DFT results

ordered BiSe1.75S0.25 (space group Cm)
functional: optB88-vdW
calculated Eg (direct): 0.808 eV

C5OsSe5 (space group C2/c), keeping the C5FeSe5 lattice
functional: LDA
calculated Eg (direct): 1.204 eV

PtZrSe3Te (space group Pm)
functional: HSE06
remark: doubtful
calculated Eg (direct): 0.374 eV

ZrSn2Se3S3 (space group R3)
functional: rev-vdW-DF2
calculated Eg (direct): 0.702 eV

Mo2S2SeTe (space group P3m1), -3% biaxial strain in the (0001) plane
functional: GW (G₀W₀@PBE)
calculated Eg (direct): 1.593 eV

RbMnSb (space group P4/nmm)
functional: HSE06
calculated Eg (direct): 1.642 eV
max. atomic spin moment ms: 4.314 μ_B
observed: ordered moment = 4.22 μB (for Mn, at 9.9 K, by neutron diffraction)

vacancy-ordered double perovskite cesium hexaiodozirconate
functional: LDA+U
calculated Eg (direct): 1.625 eV

SOCl2 (space group P21/c)
functional: HSE03
calculated Eg (direct): 4.866 eV

C8O4Te2 (space group Pnnm), +1% biaxial strain in the (001) plane
functional: HSE06+D3
calculated Eg (direct): 1.664 eV

CdB2C8N8 (space group P-3m1)
functional: PBEsol+D3(BJ)
calculated Eg (direct): 5.676 eV

ordered In0.4Al0.6P (space group R3m), biaxially strained by -1% in the (0001) plane
functional: TPSS
calculated Eg (direct): 1.749 eV

MgAuF5 (space group P-1)
functional: LDA
calculated Eg (direct): 2.247 eV

C8H7NTe2 (space group P21)
functional: HISS
calculated Eg (direct): 1.510 eV

open-framework elemental silicon (Si24), +1.6% strain applied along the [001] axis
functional: HSE06
calculated Eg (direct): 1.147 eV
hole eff. mass (directional harmonic avg.): 0.290 mₑ
strain energy per atom: 2.347 meV per atom
longitudinal stress in uniaxial tension (+) or compression (−): 2.202 GPa
observed: unstrained Si (Cmcm): smallest direct gap = 1.51 eV (single crystal, optical absorption); unstrained Si (Fd-3m): hole mass = 0.54 m_e

C6H6N2O2Te (space group P-1), at 0.5 GPa
functional: DSH
calculated Eg (direct): 4.120 eV

CsGaTe2 (space group Ama2)
functional: HSE06
calculated Eg (direct): 2.338 eV

ordered In0.5Al1.5S0.5Te2.5 (space group Cm)
functional: HSE06
calculated Eg (direct): 1.527 eV
hole eff. mass (directional harmonic avg.): 0.622 mₑ

In2Ga2PAsSb2 (space group Amm2), on the lattice of Al2In2PAsSb2
functional: HSE06
calculated Eg (direct): 0.214 eV

LaY3Ge2Mo2O16 (space group C2), biaxially strained by +3% in the (010) plane
functional: r2SCAN
calculated Eg (direct): 2.621 eV

GePtS3Se (space group Pm)
functional: HSE06
calculated Eg (direct): 1.816 eV

C10H2Cl2O2S2 (space group P21/c), pressurized to 4 GPa
functional: HSE06+D3(BJ)
calculated Eg (direct): 1.055 eV

ordered Ta0.25Nb0.75O2F (space group Pmm2)
functional: evGW0@r2SCAN
calculated Eg (direct): 3.814 eV

ScN (scandium mononitride) (space group P42/mnm)
functional: HSE06
calculated Eg (direct): 3.425 eV
hole eff. mass (directional harmonic avg.): 1.861 mₑ
observed: ScN (rock-salt, Fm-3m): smallest direct gap = 2.1 eV

Mg3BN3 (magnesium boronitride) (space group P4/mmm), biaxially strained by +1.5% in the (100) plane
functional: GW (G₀W₀@r2SCAN)
calculated Eg (direct): 1.943 eV